DFT results

| Compound | Symmetry | System | Method | Remark | Theoretical band gap [eV] | experiment |
|---|---|---|---|---|---|---|
| HgO₆Pt₃ | Cmmm | - | DFT (LDA) | doubtful: the gap is so narrow that the bands may be crossed or inverted | 0.1 | - |
| AlAsGa₃P₃ | Cm | - | GLLB-SC | - | 2.3 | - |
| Al₄AsP₂Sb | Pmm2 | P = 3 GPa | HSE06@PBE | - | 1.1 | - |
| HfSSi | P4/nmm | P = 6 GPa | DFT-PBEsol | - | 0.0 | HfSSi (PbFCl-type tetragonal, P4/nmm) at ambient pressure: band gap 0 eV (metallic, no gap) |
| LiOH | R3m | - | HSE03 | - | 6.4 | - |
| ordered Ga₀.₄Al₀.₆As | R3m | - | DFT-r2SCAN | - | 1.6 | - |
| FePt2Co | Pmmm | - | DFT-PBE | - | 0.0 | - |
| C₂NbSi | P-4m2 | - | DFT (LDA) | - | 0.0 | - |
| CdFH | F-43m | - | DFT-HSE06 | - | 3.5 | - |
| B₆Ba₂CdO₁₂ | R-3 | shear strain of +1.5% between the [1-100] and [0001] directions | rev-vdW-DF2 | - | 4.2 | unstrained B6Ba2CdO12 (R-3): band gap 4.59 eV (powder, UV-vis-NIR diffuse reflectance) |
| MgPbO2 | - | sheet, -1.5% biaxial strain in its plane | DFT-PBEsol | - | 2.7 | - |
| orthorhombic GeSe | - | uniaxial strain ε = +0.75% along [001] | DFT-HSE06 | - | 1.4 | unstrained GeSe (Pnma): band gap 1.2 eV (optical) |
| Sb2Se2Te | R-3m | -0.5% uniaxial strain along [1-100] | PBE+D3(BJ) | doubtful: the gap is so narrow that the bands may be crossed or inverted | 0.1 | - |
| CdCl₂ | - | atomically thin sheet | DFT-r2SCAN | - | 4.7 | - |
| ordered Ge₀.₉Si₀.₁ | R3m | (0001) biaxial strain, ε = -0.5% | PBE0 | doubtful: the k-mesh, or the interpolation on it, may be too coarse | 1.4 | - |
| K5AgS3 | P-62m | - | r2SCAN+rVV10 | - | 1.5 | - |
| N₇W₃Zr₄ | C2/m | cell parameters taken from Zr₄Nb₃N₇ | DFT-PBEsol | - | 0.0 | - |
| Pd2Ni5 | C2/m | spins ferromagnetic | AM05 | - | 0.0 | - |
| GeSi5N8 | I-4 | +1.6% biaxial strain in the (001) plane | HSE06@PBE | - | 5.0 | - |
| AuCl₃In₂ | P-3m1 | P = 3 GPa | HSEsol | - | 1.4 | - |
| MnCoGe | P63/mmc | +2% biaxial strain in the (0001) plane | DFT-r2SCAN | - | 0.0 | - |
| ordered W₀.₇₅Mo₀.₂₅O₃ | P4mm | P = 4 GPa | PBE0@PBE | - | 2.6 | - |
| Ag₂LaLi | P4/mmm | - | PW91 | - | 0.0 | - |
| wurtzite CdS | - | - | rSCAN | - | 1.6 | band gap 2.4 eV (greenockite) |
| Al₂GaSb₃ | Cm | Imm2-ordered | r2SCAN0 | - | 2.4 | - |
| rock-salt BaTe | - | uniaxial strain ε = -2.4% along [001] | PBEsol+SOC | - | 1.1 | - |
| ordered Sn₀.₅Ge₀.₅N | Ima2 | (001) biaxial strain, ε = -1% | PBE+D3 | - | 0.8 | - |
| CGePbS | P3m1 | - | PBE+D3(BJ) | - | 0.0 | - |
| NaBH4 | P42/nmc | started as P-421c | GW (G0W0 from PBEsol) | - | 9.1 | - |
| MgOSe | R3 | cell parameters taken from MgTeO | DFT-r2SCAN | - | 1.7 | - |
| Br₄Cd₂F₂Zn | Immm | - | DFT-PBEsol | - | 1.7 | - |
| rutile HfO2 | P42/mnm | +1% uniaxial strain along [110] | GW (G0W0 from LDA) | - | 5.8 | unstrained HfO2 (phase not stated): band gap 5.8 eV |